Calculated properties

Bi2 Br1 I1 O6 Te2 (P21/c) | DFT-HSE06 | calculated band-gap energy: 3.50 eV
Mg4 Mn1 O5 (I4/m) | r²SCAN+U | calculated band-gap energy: 3.24 eV
O6 Sn1 Ta2 (Pnma) | DFT-HSE06 | calculated band-gap energy: 3.43 eV
CaAl2O4 (calcium monoaluminate) (P63) | DFT-r2SCAN | calculated band-gap energy: 4.97 eV
Nd4Si2PO8Cl (P21/m) | DFT-r2SCAN (remark: 4f levels left out) | calculated band-gap energy: 2.52 eV
ordered SnSe0.5S1.5 (R-3m) | DFT-HSE06 | calculated band-gap energy: 1.53 eV
ordered BSe0.5S0.5 (R3m) | r²SCAN+rVV10 | calculated band-gap energy: 2.11 eV
Al1 Li2 N8 P2 Sc1 Y2 (P-4) | PBE0 | calculated band-gap energy: 4.62 eV
Gd2Zr2O7 (Fd-3m) | DFT-HSE06 | calculated band-gap energy: 4.60 eV
SrSO4 (P21/c) | DFT-HSE06 | calculated band-gap energy: 8.01 eV
N4 Si2 Zr1 (P-3m1) | DFT-r2SCAN | calculated band-gap energy: 1.31 eV
C2 Hf1 Th1 (R-3m) | DFT-PBEsol | calculated band-gap energy: 0.00 eV
Cu3 Mg2 Si1 (P4132) | DFT-r2SCAN | calculated band-gap energy: 0.00 eV
Ti5N4 (P-3m1) | DFT-r2SCAN | calculated band-gap energy: 0.00 eV
Ta2CN2H2 (R-3m) | r²SCAN+D4 | calculated band-gap energy: 0.00 eV
MgS (Cm) | DFT-HSE06 | calculated band-gap energy: 1.46 eV
Y2O2(CN2) (yttrium dioxymonocyanamide) (P-3m1) | DFT-HSE06 | calculated band-gap energy: 5.23 eV
full-Heusler Ru2HfSn | DFT-r2SCAN | calculated band-gap energy: 0.00 eV
Ge1 Li4 Mg2 S8 Si3 Te4 (P1) | DFT-r2SCAN | calculated band-gap energy: 2.05 eV
BiBO3 (R-3c) | DFT-r2SCAN | calculated band-gap energy: 3.01 eV
Ca3 Lu2 O6 (P-3m1) | DFT-HSE06 | calculated band-gap energy: 5.38 eV
MgZnNiO3 (P3m1) | DFT-HSE06 | calculated band-gap energy: 4.02 eV
TmHO (Pnma) | rev-vdW-DF2 (remark: 4f levels left out) | calculated band-gap energy: 2.89 eV
Cd8 Hg4 In1 Mg3 S16 (P-4m2) | HSEsol | calculated band-gap energy: 0.00 eV
B6 Cd4 O13 (I-43m) | DFT-HSE06 | calculated band-gap energy: 4.19 eV
Al2 Ga1 N3 (Cc) | DD-RSH-CAM with spin-orbit coupling | calculated band-gap energy: 5.43 eV [experiment: Al2 Ga1 N3 (alloy, P63mc): band gap 4.87 eV (film, optical transmittance and reflectance)]
Al1 B11 C3 N10 (Aem2) | DFT-HSE06 | calculated band-gap energy: 1.80 eV
Li1 O4 Ti3 (Amm2) | DFT-r2SCAN | calculated band-gap energy: 0.00 eV
CsSrSb (P4/nmm) | DFT-HSE06 | calculated band-gap energy: 1.97 eV
Li2 Na1 Sb1 (Fm-3m) | DFT-HSE06 | calculated band-gap energy: 1.24 eV
SmAlO3 (Pnma) | DD-r²SCANH (remark: 4f levels left out) | calculated band-gap energy: 7.28 eV
NaGdAg6V8O8F32 (P1) | DFT-HSE06 | calculated band-gap energy: 0.93 eV